Benchmark for Be3P2 (Ia-3)

### Lattice constant a
| source | value | notes |
|---|---|---|
| r²SCAN | 10.2 Å | calculated |
| measured | 10.15 Å | - |
| measured | 10.17 Å | cubic, anti-Mn2O3 type |

### Density
| source | value | notes |
|---|---|---|
| HSE | 2.25 g/cm³ | calculated |
| r²SCAN | 2.23 g/cm³ | calculated |
| r2SCANh | 2.24 g/cm³ | calculated |
| r2SCAN+rVV10 | 2.24 g/cm³ | calculated |
| measured | 2.25 g/cm³ | α |
| measured | 2.24 g/cm³ | cubic, 298 K |
| measured | 2.234 g/cm³ | Mn2O3 type |
| measured | 2.26 g/cm³ | bixbyite |